Simulation summary

CdInLiSe2Te (No. 1) | PBEsol | volume per atom 28.4 Å³ per atom
PdGaO2 (R-3m) | r²SCAN | volume per atom 11.3 Å³ per atom
O7P2Sr2 (No. 12) | r²SCAN | volume per atom 14.7 Å³ per atom [experimental value: O7P2Sr2 (Pna21): volume = 14.42 Å³/atom (diffraction)]
Cd2Mg2STe3 (No. 8) | r²SCAN | volume per atom 31.5 Å³ per atom
Ge4LaPrPt4Sc2 (No. 12) | PBEsol | volume per atom 19.1 Å³ per atom
OS2Sb2 (No. 12) | WC | volume per atom 21.0 Å³ per atom [experimental value: OS2Sb2 (P-1): volume = 21.36 Å³/atom (diffraction)]
AgBiIn2Te2 (No. 119) | PBEsol | volume per atom 34.6 Å³ per atom
Ba2SrCu3As3 (R32) | r²SCAN | volume per atom 24.2 Å³ per atom